Computed values

copper, (110)-cut slab, thickness ~10 Å, Rh replacing the outermost Cu atoms by DFT-LDA -> density of states within about 0.2 eV of the Fermi level 0.890 states/eV per atom
trigonal Au1 Bi1 Cu1 Sn1 [P3m1, trigonal] by r2SCAN meta-GGA -> density of states within about 0.2 eV of the Fermi level 0.425 states/eV per atom, mean Fermi velocity 8.452 10⁵ m/s
gold, (111)-cut slab, ≈7-Å-thick layer by DFT (PBEsol) -> density of states within about 0.2 eV of the Fermi level 0.317 states/eV per atom
tetragonal N3 Nb1 Ti2(001) surface [I4/mmm, tetragonal], 12.8 Å thick by DFT (PBEsol) -> density of states within about 0.2 eV of the Fermi level 0.500 states/eV per atom
L12 MnPt3 [Pm-3m] by DFT-LDA -> density of states within about 0.2 eV of the Fermi level 0.898 states/eV per atom, spin polarisation near the Fermi level 36.30 %, largest spin moment on one atom 3.566 μB; vs measured: ordered moment = 3.6 μB (for Mn, 77 K, neutron diffraction with magnetization)
delta-TiH2 [Fm-3m] by r2SCAN meta-GGA -> density of states within about 0.2 eV of the Fermi level 0.562 states/eV per atom, mean Fermi velocity 1.952 10⁵ m/s
TiPdSi2 [Pmc21], (010) surface, 9.5 Å film by WC -> density of states within about 0.2 eV of the Fermi level 0.556 states/eV per atom
PtCuAl3 [P3m1], (11-20) surface, 8.5 Å film by DFT (PBE) -> density of states within about 0.2 eV of the Fermi level 0.312 states/eV per atom
tetragonal Ge1 Mo1 Si1 [I4mm, tetragonal] by DFT (PBEsol) -> density of states within about 0.2 eV of the Fermi level 0.125 states/eV per atom, shear modulus (Hill average) 167.6 GPa, Young's modulus (Hill average) 392.5 GPa, elastic constant C11 378.1 GPa, elastic constant C12 113.8 GPa, elastic constant C13 93.67 GPa
YPd2Sb2 [P4/nmm], (100) surface, 4.5 Å film by DFT (PBEsol) -> density of states within about 0.2 eV of the Fermi level 0.375 states/eV per atom
WC-type niobium nitride(112̄0) surface [P6̄m2, hexagonal], 8.9 Å thick by WC -> density of states within about 0.2 eV of the Fermi level 0.554 states/eV per atom
Ca1 Cd3, (111)-cut slab, thickness ~13 Å, La replacing the outermost Ca atoms by DFT (PBEsol) (remark: doubtful) -> density of states within about 0.2 eV of the Fermi level 0.694 states/eV per atom
orthorhombic Co1 Cu1 Si2(010) surface [Pmn2₁, orthorhombic], 10.4 Å thick by DFT (PBEsol) -> density of states within about 0.2 eV of the Fermi level 0.407 states/eV per atom
trigonal Se1 Sn1 Te1 [P3m1, trigonal] by DFT (PBE) -> density of states within about 0.2 eV of the Fermi level 0.499 states/eV per atom, mean Fermi velocity 7.006 10⁵ m/s
rock-salt titanium nitride by r2SCAN meta-GGA -> density of states within about 0.2 eV of the Fermi level 0.383 states/eV per atom, mean Fermi velocity 7.680 10⁵ m/s
hexagonal ordered NiP₀.₅As₀.₅(112̄0) surface [P6̄m2, hexagonal], 7.0 Å thick by r2SCAN meta-GGA -> density of states within about 0.2 eV of the Fermi level 0.553 states/eV per atom
1T-PtSe2 [P-3m1], sheet, 4 layers by DFT-LDA (remark: doubtful) -> density of states within about 0.2 eV of the Fermi level 0.217 states/eV per atom
B20 manganese monosilicide by r2SCAN meta-GGA -> density of states within about 0.2 eV of the Fermi level 0.453 states/eV per atom, spin polarisation near the Fermi level 4.25 %, largest spin moment on one atom 2.085 μB; vs measured: ordered moment = 0.4 μB (cubic B20, for Mn, 0 K)
trigonal Au1 In1 Ni1 Sn1(112̄0) surface [P3m1, trigonal], 4.1 Å thick by DFT (PBEsol) (remark: doubtful: the k-mesh, or the interpolation on it, may be too coarse) -> density of states within about 0.2 eV of the Fermi level 0.534 states/eV per atom
nickel diantimonide, (100)-cut slab, thickness ~10 Å, P replacing the outermost Sb atoms by DFT (PBE) -> density of states within about 0.2 eV of the Fermi level 0.373 states/eV per atom
orthorhombic ordered RuP₀.₅As₀.₅(010) surface [Pmn2₁, orthorhombic], 16.9 Å thick by WC -> density of states within about 0.2 eV of the Fermi level 0.745 states/eV per atom
tetragonal B1 La1 N1 Ni1(001) surface [P4/nmm, tetragonal], 14.9 Å thick by RPBE -> density of states within about 0.2 eV of the Fermi level 0.555 states/eV per atom
tetragonal C1 Ge2 Si3(100) surface [I4̄m2, tetragonal], 5.4 Å thick by DFT-LDA -> density of states within about 0.2 eV of the Fermi level 0.422 states/eV per atom
ε-Ag₃Sn(100) surface, 9.5 Å thick by DFT (PBEsol) -> density of states within about 0.2 eV of the Fermi level 0.268 states/eV per atom
Ni2GeSi [P21/m], (001) surface, 17.0 Å film by rev-vdW-DF2 -> density of states within about 0.2 eV of the Fermi level 0.348 states/eV per atom
Au1 La1, (110)-cut slab, thickness ~10 Å, Sc replacing the outermost La atoms by DFT (PBEsol) -> density of states within about 0.2 eV of the Fermi level 0.927 states/eV per atom
tetragonal Mo1 Si6 W2(110) surface [I4/mmm, tetragonal], 4.5 Å thick by optB88-vdW -> density of states within about 0.2 eV of the Fermi level 0.691 states/eV per atom
rhombohedral Al1 C1 Si1 Ta1(112̄0) surface [R3m, rhombohedral], 4.5 Å thick by DFT (PBEsol) -> density of states within about 0.2 eV of the Fermi level 0.353 states/eV per atom
rhombohedral C2 Nb1 Ti1 [R3̄m, rhombohedral] by DFT (PBE) -> density of states within about 0.2 eV of the Fermi level 0.311 states/eV per atom, mean Fermi velocity 6.191 10⁵ m/s
B33 HfNi(001) surface [Cmcm, orthorhombic], 12.0 Å thick by DFT-LDA -> density of states within about 0.2 eV of the Fermi level 0.764 states/eV per atom
tetragonal Al1 Co2 Ti1(110) surface [P4/mmm, tetragonal], 4.1 Å thick by DFT (PBEsol) -> density of states within about 0.2 eV of the Fermi level 0.852 states/eV per atom
tetragonal Cu1 O2 Sn1 [P4mm, tetragonal], two-dimensional crystal, 1 ML by PBE+D3(BJ) (remark: doubtful) -> density of states within about 0.2 eV of the Fermi level 0.255 states/eV per atom